{"formula": "Hg2SiTe4", "sg": "I-42m", "case": "(101) surface, 16.7 Å film", "xc": "TM", "ionisation energy [eV]": 5.23}
{"formula": "AgLaBaS3(010) surface", "sg": "P2_1/m, No. 11", "case": "8.5 Å slab", "xc": "r2SCAN", "ionisation energy [eV]": 4.78}
{"formula": "GaInAg2Te4(100) surface", "sg": "I-42m, No. 121", "case": "6.3 Å slab", "xc": "r2SCAN+D3(BJ)-ATM", "ionisation energy [eV]": 5.00}
{"formula": "Ag3AsSe4", "sg": "Pmn21", "case": "(100) surface, 11.9 Å film", "xc": "r2SCAN", "ionisation energy [eV]": 5.09}
{"formula": "SnKH(100) surface", "sg": "Ama2, No. 40", "case": "9.3 Å slab", "xc": "HSE06", "ionisation energy [eV]": 3.22}
{"formula": "GeSi3", "sg": "Pmmn", "case": "(100) surface, 7.8 Å film, hydrogen-capped", "xc": "HISS", "ionisation energy [eV]": 5.29}
{"formula": "BaCa3Ge2", "sg": "Pmc21", "case": "(010) surface, 9.0 Å film", "xc": "HISS+SOC", "ionisation energy [eV]": 2.88}
{"formula": "Mn2MgF6(0001) surface", "sg": "R-3, No. 148", "case": "5.1 Å slab", "xc": "PBEsol", "ionisation energy [eV]": 5.78}
{"formula": "InSbSTe2", "sg": "Pm, No. 6", "case": "2D sheet, 1L", "xc": "HSE06+D3", "remark": "doubtful", "ionisation energy [eV]": 5.73}
{"formula": "Ba2PI(11-20) surface", "sg": "R-3m, No. 166", "case": "7.0 Å slab", "xc": "HSE12+SOC", "ionisation energy [eV]": 3.32}
{"formula": "Sb2Te5", "sg": "C2/m, No. 12", "case": "2D sheet, 3 layers thick", "xc": "rVV10", "ionisation energy [eV]": 5.02}
{"formula": "CdMgS2(010) surface", "sg": "Cm, No. 8", "case": "10.2 Å slab", "xc": "HSE06", "ionisation energy [eV]": 6.85}
{"formula": "ZrHf2S4Se2", "case": "2D sheet", "xc": "PBEsol", "ionisation energy [eV]": 5.85}
{"formula": "YLaO3(10-11) surface", "sg": "P6/mmm, No. 191", "case": "16.2 Å slab", "xc": "PBEsol", "ionisation energy [eV]": 3.96}
{"formula": "ZnCsAs(11-20) surface", "sg": "P-6m2, No. 187", "case": "6.3 Å slab", "xc": "HSE06", "ionisation energy [eV]": 3.80}
{"formula": "AlZn2AgSe4(100) surface", "sg": "I-42m, No. 121", "case": "11.5 Å slab", "xc": "PBEsol", "ionisation energy [eV]": 5.77}
{"formula": "La2O3(0001) surface", "sg": "R-3c, No. 167", "case": "10.3 Å slab", "xc": "r2SCAN", "ionisation energy [eV]": 2.87}
{"formula": "LiInSi2O6", "sg": "C2/c", "case": "(001) surface, 5.1 Å film", "xc": "HSE12", "ionisation energy [eV]": 7.36}
{"formula": "IrLi4O4(101) surface", "sg": "I4/m, No. 87", "case": "9.8 Å slab", "xc": "PBEsol", "remark": "not the ground state", "ionisation energy [eV]": 4.01}
{"formula": "KLuO2", "sg": "P63/mmc", "case": "(11-20) surface, 6.7 Å film", "xc": "PBEsol", "ionisation energy [eV]": 3.14}
{"formula": "Zr2S3Se", "sg": "C2/m, No. 12", "case": "2D sheet, 2 layers thick", "experiment": "ZrS1.5Se0.5 (alloy, P-3m1): ionisation energy 6.74 eV ((001) face, photoemission threshold)", "xc": "HSE03", "ionisation energy [eV]": 6.56}
{"formula": "CaSrI4", "sg": "P2/m, No. 10", "case": "2D sheet, 2 layers thick", "xc": "rev-vdW-DF2", "ionisation energy [eV]": 6.80}
{"formula": "SnSi6C(010) surface", "sg": "Cm, No. 8", "case": "3.6 Å slab", "xc": "TPSS", "ionisation energy [eV]": 4.74}
{"formula": "Bi2Sb2STe5", "sg": "P2/m, No. 10", "case": "2D sheet, 2 layers thick", "xc": "r2SCAN+D3(BJ)", "ionisation energy [eV]": 5.12}
{"formula": "Hg3Cd2Te5(100) surface", "sg": "Imm2, No. 44", "case": "9.2 Å slab", "xc": "BEEF-vdW", "ionisation energy [eV]": 5.28}
{"formula": "ReMoTaS6", "sg": "Cm, No. 8", "case": "2D sheet, 2 layers thick", "xc": "LDA", "remark": "doubtful", "ionisation energy [eV]": 5.51}
{"formula": "Zr3Hf2S7Se3", "sg": "Cm, No. 8", "case": "2D sheet, 1L", "xc": "r2SCAN+D3(BJ)", "ionisation energy [eV]": 6.28}
{"formula": "GaTeSiAs", "sg": "P3m1, No. 156", "case": "2D sheet, 3 layers thick", "xc": "HSE06+D3", "remark": "doubtful", "ionisation energy [eV]": 5.72}
{"formula": "Ti3AsSe3(0001) surface", "sg": "P6_3/m, No. 176", "case": "3.5 Å slab", "xc": "HSE06", "remark": "doubtful: this k-mesh is coarse for a metal", "ionisation energy [eV]": 5.47}
{"formula": "scheelite-type VLuO4(101) surface", "case": "9.0 Å slab", "xc": "HSE12s", "ionisation energy [eV]": 7.39}
{"formula": "Mg2AgGaS4", "sg": "I-42m", "case": "(100) surface, 11.4 Å film", "xc": "PBEsol", "ionisation energy [eV]": 6.29}
{"formula": "tetragonal SrCsCl3(100) surface", "case": "3.9 Å slab", "xc": "r2SCAN+D3(BJ)", "ionisation energy [eV]": 6.65}